Compound & Space group & Case & measured & Theory & Remark & Result \\
\hline
Mn5Fe2Co7 & P4/mmm & - & - & PET-OMat-S (machine-learned potential) & without LO-TO splitting & highest Γ-point phonon frequency 293 cm-1 \\
SrCu₂O₂ & #141 & - & - & HSE & - & formation enthalpy -1.47 eV/atom \\
K₂H₄CoS₂O₁₀ & #2 & - & - & HSE & - & spectral reflectance at 589 nm 4.558 %; n(589 nm) 1.543; extinction coefficient k at 589 nm 0.000; n(193 nm) 1.617; extinction coefficient k at 193 nm 0.009 \\
K₂In & #191 & - & - & rMS-RPBEl & - & volume 44.7 Å³/atom \\
CoNi3Fe2 & P3m1 & - & - & r²SCAN & - & density of electronic states g(E) within roughly 0.2 eV on either side of the Fermi level 0.857 states/eV per atom; DOS spin polarization near EF -68.47 %; maximum spin magnetic moment on a single atom 2.738 Bohr magnetons \\
NbCu₃ & #225 & - & - & LAK & - & formation enthalpy 0.13 eV/atom \\
Mo2Fe3Al & P4/mmm & - & - & r²SCAN & doubtful & volume 12.8 Å³/atom \\
C₁₈H₁₂N₄ & #2 & +3% isotropic strain within the (001) plane & unstrained C18H12N4 (P-1): volume = 11.19 Å³/atom (295 K, diffraction) & HSE06+D3 & - & volume 11.2 Å³/atom \\
MgSnF₆ & #149 & - & - & GGA-PBEsol & doubtful & direction-averaged hole mass mh (harmonic mean) 3.756 m₀ \\
TaRuPd4 & F-43m & - & - & DFT-LDA & - & magnetic moment 0.09 μB per atom \\
AlB₃NP₃ & #6 & - & - & HSE & - & calculated band gap 0.00 eV \\
TaMoRh8 & Cmmm & -2% biaxial strain in the (001) plane & - & r²SCAN & - & volume 14.0 Å³/atom \\
Zn₂Cd₃Se₃Te₂ & #160 & - & - & Stillinger-Weber (force field) & - & VRH shear modulus G 24.67 GPa; Hill-averaged Young's modulus 64.07 GPa; C11 88.72 GPa; C12 36.69 GPa; C13 33.76 GPa; C33 91.46 GPa \\
ZrTeFI & R3m & - & - & HSE06+D3(BJ) & - & formation enthalpy -1.91 eV/atom \\
Mg₂Be₂ZnTe₅ & #160 & 2 GPa & - & GGA-PBEsol & - & volume 21.6 Å³/atom \\
In2AlAs3 & I4/mmm & - & - & r²SCAN & - & density of electronic states g(E) within roughly 0.2 eV on either side of the Fermi level 0.467 states/eV per atom \\
Mg₆Pt₂Ag & #164 & - & - & r²SCAN & - & formation enthalpy -0.50 eV/atom \\
Mo₂VSe₂Te₄ & #156 & +2% isotropic strain within the (0001) plane & - & rev-vdW-DF2 & - & magnetic moment 0.10 μB per atom \\
PdCu₂Te₆ & #162 & +0.5% isotropic strain within the (0001) plane & - & DFT-LDA & - & density of electronic states g(E) within roughly 0.2 eV on either side of the Fermi level 0.540 states/eV per atom \\
Mo₂O₂ICl₇ & #1 & - & - & r2SCAN+rVV10 & - & maximum distance from Cl to its first-shell neighbors 2.308 Å \\
NbCr6Ge6 & P6/mmm & - & - & PET-OMat-S (machine-learned potential) & - & volume 13.8 Å³/atom \\
Cs4CrGeBr12 & R-3m & - & - & HSE & - & calculated band gap 0.00 eV \\
PtCu₃ & #129 & -2.4% isotropic strain within the (001) plane & - & GGA-PBEsol & doubtful & elastic strain energy 6.396 meV per atom \\
Cr₂RhCu & #123 & - & - & HSE12 & - & magnetic moment 0.00 μB per atom \\